{"compound": "La3AgSnSe7", "space_group": "P63", "method": "r2SCAN+rVV10", "remark": "without LO-TO splitting", "maximum zone-center phonon frequency (no LO-TO splitting) [1/cm]": 264}
{"compound": "NiTe6O13", "space_group": "R-3", "method": "r2SCAN+U", "remark": "without LO-TO splitting", "maximum zone-center phonon frequency (no LO-TO splitting) [1/cm]": 780}
{"compound": "ZrVO4", "space_group": "P2/c", "method": "r2SCAN+U", "remark": "without LO-TO splitting", "maximum zone-center phonon frequency (no LO-TO splitting) [1/cm]": 780}
{"compound": "SrRuO3", "space_group": "I4/mcm", "method": "r2SCAN meta-GGA", "remark": "has imaginary modes; without LO-TO splitting", "maximum zone-center phonon frequency (no LO-TO splitting) [1/cm]": 645}
{"compound": "BaSrMgSb2", "space_group": "Cmc21", "method": "r2SCAN+rVV10", "remark": "without LO-TO splitting", "maximum zone-center phonon frequency (no LO-TO splitting) [1/cm]": 248}
{"compound": "HfTiN2", "space_group": "I41/amd", "method": "r2SCAN meta-GGA", "remark": "without LO-TO splitting", "maximum zone-center phonon frequency (no LO-TO splitting) [1/cm]": 555}
{"compound": "příbramite (CuSbSe2)", "space_group": "Pnma", "expt.": "CuSbSe2 (Pnma): highest zone-centre phonon 223.1 cm⁻¹ (film, far-infrared FTIR)", "method": "r2SCAN+rVV10", "remark": "without LO-TO splitting", "maximum zone-center phonon frequency (no LO-TO splitting) [1/cm]": 225}
{"compound": "BaGd2ZnO5", "space_group": "Pnma", "method": "r2SCAN meta-GGA", "remark": "without LO-TO splitting", "maximum zone-center phonon frequency (no LO-TO splitting) [1/cm]": 589}
{"compound": "alpha-Bi2O2(SeO3)", "method": "r2SCAN+rVV10", "remark": "without LO-TO splitting", "maximum zone-center phonon frequency (no LO-TO splitting) [1/cm]": 817}
{"compound": "Mg6MnO8", "space_group": "Fm-3m", "method": "PBEsol+U", "remark": "without LO-TO splitting", "maximum zone-center phonon frequency (no LO-TO splitting) [1/cm]": 592}
{"compound": "FrBaSbS4", "space_group": "P21/m", "method": "r2SCAN+rVV10", "remark": "without LO-TO splitting", "maximum zone-center phonon frequency (no LO-TO splitting) [1/cm]": 397}
{"compound": "MoSe2", "space_group": "P-6m2", "expt.": "MoSe2 (monolayer, P63/mmc): highest zone-centre phonon 355.1 cm⁻¹ (monolayer, 4 K, near-resonant Raman)", "method": "r2SCAN+rVV10", "remark": "without LO-TO splitting", "maximum zone-center phonon frequency (no LO-TO splitting) [1/cm]": 355}
{"compound": "NiCo5S8", "space_group": "F-43m", "method": "r2SCAN meta-GGA", "remark": "without LO-TO splitting", "maximum zone-center phonon frequency (no LO-TO splitting) [1/cm]": 387}
{"compound": "Ho3PON4", "space_group": "I4/mcm", "method": "r2SCAN meta-GGA", "remark": "has imaginary modes; without LO-TO splitting", "maximum zone-center phonon frequency (no LO-TO splitting) [1/cm]": 964}
{"compound": "BaSi(PO4)2", "space_group": "C2/m", "method": "r2SCAN meta-GGA", "remark": "without LO-TO splitting", "maximum zone-center phonon frequency (no LO-TO splitting) [1/cm]": 1214}
{"compound": "CuMn3O8", "space_group": "R-3m", "method": "r2SCAN+U+rVV10", "remark": "has imaginary modes; without LO-TO splitting", "maximum zone-center phonon frequency (no LO-TO splitting) [1/cm]": 629}
{"compound": "TiSn6F16", "space_group": "C2/c", "method": "r2SCAN+rVV10", "remark": "without LO-TO splitting", "maximum zone-center phonon frequency (no LO-TO splitting) [1/cm]": 604}
{"compound": "HgCdTe2", "space_group": "R3m", "method": "r2SCAN+rVV10", "remark": "without LO-TO splitting", "maximum zone-center phonon frequency (no LO-TO splitting) [1/cm]": 144}
{"compound": "Cu2CdSiSeS3", "space_group": "Cm", "method": "r2SCAN meta-GGA", "remark": "without LO-TO splitting", "maximum zone-center phonon frequency (no LO-TO splitting) [1/cm]": 494}
{"compound": "SrMgP2O7", "space_group": "P21/c", "method": "r2SCAN meta-GGA", "remark": "without LO-TO splitting", "maximum zone-center phonon frequency (no LO-TO splitting) [1/cm]": 1192}
{"compound": "MgPtF6", "space_group": "R-3", "method": "r2SCAN meta-GGA", "remark": "without LO-TO splitting", "maximum zone-center phonon frequency (no LO-TO splitting) [1/cm]": 636}
{"compound": "Mg2MnN2", "space_group": "C2/m", "method": "r2SCAN meta-GGA", "remark": "without LO-TO splitting", "maximum zone-center phonon frequency (no LO-TO splitting) [1/cm]": 668}
{"compound": "TeO3", "space_group": "P6322", "method": "r2SCAN meta-GGA", "remark": "without LO-TO splitting", "maximum zone-center phonon frequency (no LO-TO splitting) [1/cm]": 802}
{"compound": "Ba2OTe", "space_group": "Cmcm", "method": "r2SCAN+rVV10", "remark": "without LO-TO splitting", "maximum zone-center phonon frequency (no LO-TO splitting) [1/cm]": 349}